compound & symmetry & system & lab value & functional & volume [Å3/atom] \\
\hline
YTaO$_{4}$ & No. 115 & under 12 GPa & YTaO4 (P2/c) at ambient pressure: volume = 12.25 Å³/atom (diffraction) & PBE & 11 \\
W$_{2}$Ni & No. 225 & - & - & PBE & 16 \\
W$_{2}$PtAl$_{5}$ & No. 123 & - & - & PBEsol & 15 \\
ordered ZnSe$_{0.5}$Te$_{0.5}$ & No. 115 & +1% [110] uniaxial strain & - & Stillinger-Weber (force field) & 26 \\
Cu2ZnSnO4 & P-3m1 & +1.5% biaxial strain in the (0001) plane & - & SevenNet-0 (machine-learned potential) & 14 \\
BiRuO$_{3}$ & No. 161 & - & - & PBE & 12 \\
In$_{4}$Sb$_{3}$I$_{3}$ & No. 10 & under biaxial strain of -1.5% in the (001) plane & - & PET-MAD-S 1.6 (machine-learned potential) & 34 \\
Li$_{2}$TaNbO$_{6}$ & No. 148 & under biaxial strain of +1% in the (0001) plane & - & PET-OMat-S (machine-learned potential) & 11 \\
Pb$_{3}$C$_{2}$Ge & No. 156 & under 2 GPa & - & MACE-MPA-0 (machine-learned potential) & 22 \\
ScYO$_{3}$ & No. 167 & - & - & r2SCAN & 14 \\
ordered Si$_{0.5}$Sn$_{0.5}$ & No. 186 & - & - & WC & 27 \\
BaBiO3 & Pm-3m & - & BaBiO3 (C2/m): volume = 16.42 Å³/atom (diffraction) & PBEsol & 17 \\